Computed values

| Compound | Space group | System | Functional | Remark | Result | observed |
|---|---|---|---|---|---|---|
| MnZn3Se4 | P-42m | - | N12 | - | total magnetic moment per atom 0.00 Bohr magnetons per atom | - |
| CsRbNa2S2 | P4mm | - | PET-OMAD-S+D3(BJ) (machine-learned potential) | without LO-TO splitting | highest phonon wavenumber at q = 0 (without LO–TO splitting) 234 cm⁻¹ | - |
| Ba₆SrCa₂Zn₃ | Cmm2, #35 | +3% biaxial strain parallel to (001), zero out-of-plane strain | DFT (r2SCAN) | - | softest optical mode frequency at q = 0 (negative if unstable) 28.51 cm⁻¹ | - |
| tantalum(III) nitride | Pm3̄m, #221 | - | DFT (PBEsol) | - | cell volume per atom 12.5 Å³ per atom | TaN (P6/mmm): volume 11.31 Å³/atom (diffraction) |
| LiScSn2O6 | R3 | - | rigid-ion Morse (force field) | - | B0 162 GPa | - |
| ZrTi2PtO | I4/mcm | - | SevenNet-l3i5 (machine-learned potential) | - | cell volume per atom 15.0 Å³ per atom | - |
| Sc4CS3 | I4/mmm | - | r²SCAN+SOC | - | density of states within about 0.2 eV of the Fermi energy 0.361 states/eV per atom | - |
| SrZrSi₂O₇ | C2, #5 | +2% equibiaxial strain in (001) | DFT (PBEsol) | without LO-TO splitting | highest phonon wavenumber at q = 0 (without LO–TO splitting) 944 cm⁻¹ | - |
| RaS₂ | C2/c, #15 | -1.6% equibiaxial strain in (001) | DFT (r2SCAN) | - | energy relative to the unstrained structure 2.523 meV per atom; mean in-plane normal stress in the tension-positive convention -0.790 GPa | - |
| NaCuC2 | P4/mmm | +2% biaxial strain in the (110) plane | DFT (r2SCAN) | - | softest optical mode frequency at q = 0 (negative if unstable) 98.04 cm⁻¹ | - |
| Ba4AsSe2Cl | P2/m | - | PET-MAD-S 1.6+D3(BJ) (machine-learned potential) | without LO-TO splitting | highest phonon wavenumber at q = 0 (without LO–TO splitting) 147 cm⁻¹ | - |
| hexagonal diamond elemental silicon | P6₃/mmc, #194 | +2% biaxial strain parallel to (112̄0), zero out-of-plane strain | hybrid DFT (HSE06) | - | calculated Eg 0.91 eV | unstrained Si (4-layer polytype, P63/mmc): band gap 1.2 eV (optical transmission) |
| Pd₃Cu | Pmmm, #47 | - | DFT (PBEsol) | - | cell volume per atom 13.9 Å³ per atom | - |
| MoIr | P4/mmm, #123 | - | HSE12s | - | density of states within about 0.2 eV of the Fermi energy 0.362 states/eV per atom; mean Fermi speed 9.643 10⁵ m/s | - |
| Na₂LiTl₂Br₅ | C2/m, #12 | - | hybrid DFT (HSE06) | - | E_form -1.39 eV/atom | - |
| Ta₂V₂WCr | P4mm, #99 | - | DFT-LDA | - | density of states within about 0.2 eV of the Fermi energy 1.075 states/eV per atom | - |